DFT results

VTlTeO6 [P-31c]
functional: r²SCAN
bulk modulus: 59 GPa

MnP4O11 [Cmme]
functional: r2SCAN+U+rVV10
bulk modulus: 36 GPa

Be5Mg2KP5 [P6_3/mmc]
functional: r2SCAN+rVV10
bulk modulus: 66 GPa

MoCoB4 [Pmma]
functional: r²SCAN
bulk modulus: 268 GPa

VS [P4_2/mcm]
functional: r2SCAN+rVV10
bulk modulus: 90 GPa

ZnP2 [P4_12_12]
functional: r²SCAN
bulk modulus: 77 GPa
experimental value: bulk modulus 62.91 GPa (listed as experimental)

ordered Hg0.5Zn0.5Te [P-4m2]
functional: r2SCAN+rVV10
bulk modulus: 48 GPa

VBO4 [I-4]
functional: r2SCAN+U
bulk modulus: 21 GPa

AlInCs2Te4 [C2]
functional: r2SCAN+rVV10
bulk modulus: 13 GPa

Ni2Fe3Te4 [C2/m]
functional: r²SCAN
bulk modulus: 59 GPa

Na2Mo2S3 [P-1]
functional: r²SCAN
bulk modulus: 41 GPa

PrBi8Fe7B16O48 [P1]
functional: r2SCAN+U
bulk modulus: 137 GPa

AlGaCs2Te4 [C2/c]
functional: r2SCAN+rVV10
bulk modulus: 21 GPa

AlNi6Nb [P6_3/mmc]
functional: r²SCAN
bulk modulus: 216 GPa

ThSc9N10 [P4/m]
functional: r²SCAN
bulk modulus: 199 GPa

Ba2Gd5Te7 [I4/mmm]
functional: r²SCAN
bulk modulus: 48 GPa

K2Cu2ThS4 [C2/m]
functional: r²SCAN
bulk modulus: 41 GPa

SrB2C2 [P4/mbm]
functional: r²SCAN
bulk modulus: 134 GPa

In4Sr7BaO12Cl4 [Cm]
functional: r2SCAN+rVV10
bulk modulus: 83 GPa

Zr26Lu6C31 [Pm-3m]
functional: r²SCAN
bulk modulus: 206 GPa

Mg20BaB32 [P6/mmm]
functional: r²SCAN
bulk modulus: 105 GPa

Sn12Au3Pd8Ir [P2/m]
functional: r²SCAN
bulk modulus: 114 GPa

CsUO3 [Pm-3m]
functional: r²SCAN
bulk modulus: 143 GPa

Ti4VN5 [Immm]
functional: r²SCAN
bulk modulus: 287 GPa